DFT results

r²SCAN predicts that Nb2S (P4/nmm) has a shear modulus of 51 GPa and a Young's modulus of 124 GPa.
In the lab, AlMn2B2 (Cmmm) shows a volume of 9.35 Å³/atom (diffraction). r²SCAN gives MAB phase AlMn2B2 (Cmmm) a volume of 9.6 Å³ per atom.
derived from displacements and Berry phases for the dielectric response (r²SCAN) predicts that RuMgLaSrO6 (Pc) has a lowest polar vibration of 114 cm⁻¹.
r²SCAN+rVV10 predicts that the Ga2Sc5Sb (110) surface (Cmcm) has a work function of 4.47 eV.
Boltzmann equation in the hybrid HSE06, with Nb's mass set to 45 predicts that Nb2CaO4 (Pbcm) (temperature: 300, mass of: Nb, mass: 45.0) has a share of the lattice thermal conductivity that is tunnelling between modes at 300 K by the Boltzmann equation in HSE06, with one element's mass changed of 2.06 %, a share of the heat-carrying phonons' scattering that is by four-phonon collisions at 300 K by the Boltzmann equation in HSE06, with one element's mass changed of 3.6 %, a free path beyond which half of the heat is carried at 300 K by the Boltzmann equation in HSE06, with one element's mass changed of 40.0 nm, a lattice thermal conductivity along a at 300 K by the Boltzmann equation in HSE06, with one element's mass changed of 31.84 W/(m K), a lattice thermal conductivity along b at 300 K by the Boltzmann equation in HSE06, with one element's mass changed of 11.06 W/(m K) and a lattice thermal conductivity along c at 300 K by the Boltzmann equation in HSE06, with one element's mass changed of 28.67 W/(m K).
HSE gives V4MgO10 (P-1) a calculated band gap of 2.61 eV.
r²SCAN predicts that PtFe5 (Cmmm) has a calculated band gap of 0.00 eV.
G0W0 with spin-orbit coupling gives pyroxene-type GaBiO3 a calculated band gap of 3.30 eV.
r²SCAN gives ScMoO4 (Pbcn) (remark: without LO-TO splitting) a top optical phonon of 755 cm⁻¹.
r²SCAN+rVV10 predicts that CrTaO4 (I41md) has an energy of formation of -2.88 eV per atom.
r²SCAN gives PbSc3C (Pm-3m) an energy of formation of -0.81 eV per atom.
r²SCAN, from the optical spectrum gives AlZn2Sr2 (Immm) a plasma energy of the free electrons of 4.30 eV.